Computed values

InGa2N3 (space group Imm2); PBEsol; calculated electronic band gap: 0.58 eV
Mn2PAsS6 (space group Cm), sheet, 1 layer; LDA (remark: doubtful); VBM depth below vacuum: 4.97 eV
monoclinic O$_{2}$Zr, (010) slab, 10.4 Å thin film; HSE06@PBE; calculated minimum direct band gap: 3.471 eV [expt.: bulk O2Zr (monoclinic, P21/c): smallest direct gap = 5.3 eV (electron energy loss spectroscopy)]
rhombohedral ordered PbSe$_{0.8}$Te$_{0.2}$ (space group R$\bar{3}$m), (11$\bar{2}$0) slab, 8.7 Å thin film; LDA; VBM depth below vacuum: 4.98 eV
monoclinic NbO$_{5}$Ta (space group P2$_{1}$/m), (010) slab, 7.7 Å thin film; PBEsol; electron affinity χ: 4.12 eV
ordered GaSe$_{0.5}$S$_{0.5}$, neutral vacancy on the Ga sublattice (VGa) (next to 1 Ga and 3 S) in a sheet, periodic cell with 36 atoms; PBEsol; total magnetic moment per cell: 1 μ_B; largest on-site spin moment: 0.052 μ_B
hexagonal Co$_{2}$Li (space group P6$_{3}$/mmc), Ni substitutional on Co (NiCo) (site 1 of 2), 12.5% Ni doping; PBE; DOS within ~0.4 eV of E$_{F}$: 1.019 states/eV per atom; spin polarisation of the electronic states near the Fermi level: -62.10 %; total magnetic moment per cell: 11.15 μ_B; largest on-site spin moment: 1.691 μ_B
monoclinic ordered Sn$_{0.5}$Ge$_{0.3}$Si$_{0.2}$ (space group Cm), In substitutional on Sn (InSn) (next to 4 Sn), substituted fraction x = 1/15; PBEsol; substitution energy E$_{sub}$: 0.17 eV
orthorhombic ORb (space group Immm), (100) slab, 10.4 Å thin film; r²SCAN; surface formation energy: 0.46 J m⁻²
orthorhombic CoFe (space group Imma); PBEsol; unit cell dimension a: 2.792 Å; unit-cell edge length b: 3.949 Å; lattice constant c: 7.937 Å; mass density: 8.711 g cm⁻³; mean nearest-neighbour distance: 2.414 Å; minimum interatomic distance: 2.414 Å [expt.: CoFe (wairauite, Pm-3m): density = 8.2 g/cm³]
rhombohedral ordered Mg$_{0.5}$Zn$_{0.5}$O (space group R$\bar{3}$m), biaxial ε$_{∥}$ = -3% in (0001) ∥ {111}_cubic; HSEsol; calculated width of the largest electronic gap close to E$_{F}$: 4.557 eV; calculated ε(lowest unoccupied) − ε(highest occupied): 4.557 eV [expt.: Mg0.5Zn0.5O (alloy): band gap = 4.5 eV (film, metastable solid solution)]
rhombohedral AlGaO$_{3}$ (space group R$\bar{3}$); PBEsol; mean electronic dielectric constant ε$_{∞}$: 3.772; long-wavelength index of refraction (isotropic average): 1.942; birefringence (n$_{e}$ − n$_{o}$): -0.013